DFT results

bismuth tellurochloride (BiTeCl) (No. 186), under uniaxial strain of -0.75% in the [0001] direction by rVV10 → me* 0.20 m₀ [experimental value: BiTeCl (P63mc): electron mass = 0.2 m_e (doped, in the basal plane, Shubnikov-de Haas oscillations)]
SnTe4Zr (No. 164) by r²SCAN+D3(BJ) → formation energy per atom -0.6 eV per atom
BFe2Sb (No. 4), under biaxial strain of +0.75% in the (001) plane by r2SCAN meta-GGA → net magnetic moment μ 1.0 Bohr magnetons per atom
CHfN2V2 (No. 139), lattice parameters set to Zr2HfCN2 values by DFT (PBEsol) → net magnetic moment μ 0.4 Bohr magnetons per atom
Al4CuPt (No. 123) by TPSS (remark: doubtful: it includes the strain energy of another functional's geometry) → formation energy per atom -0.3 eV per atom
Ge2Pd3PtSi2 (No. 6) by SevenNet-l3i5 (machine-learned potential) → mean atomic volume 16 Å^3/atom
Al6NbTa (No. 12), C2/m ordering, 50% unlike pairs by DFT-LDA → density of states within about 0.4 eV of the Fermi energy 0.166 states/eV per atom
MnFe2Pd4Ni5 (P4mm), -3.6% biaxial strain in the (110) plane, other dimensions held by PET-OMat-S (machine-learned potential) → E_strain 36.39 meV per atom, mean in-plane stress (negative in compression) -14.87 GPa
O5SnW (No. 6), under biaxial strain of +1.5% in the (010) plane by r2SCAN meta-GGA → lattice constant a 3.850 Å, cell length b 3.766 Å, lattice constant c 6.796 Å, volumetric mass density 6.505 g/cm3, mean NN distance 1.894 Å, distance from tungsten to the closest atom in its first coordination shell 1.804 Å
InSbSTe2 (R3m) by PBE+D3(BJ) → formation energy per atom -0.3 eV per atom
NiAs-type MoN (P63/mmc) by DFT (PBEsol) → formation energy per atom -0.6 eV per atom [experimental value: MoN (phase not stated): formation enthalpy = -17 kcal/mol, or -0.369 eV/atom]
NbW2Ge6 (C222) by PET-MAD-S 1.6 (machine-learned potential) → lowest zone-center optical phonon frequency (negative if imaginary) 111.3 cm-1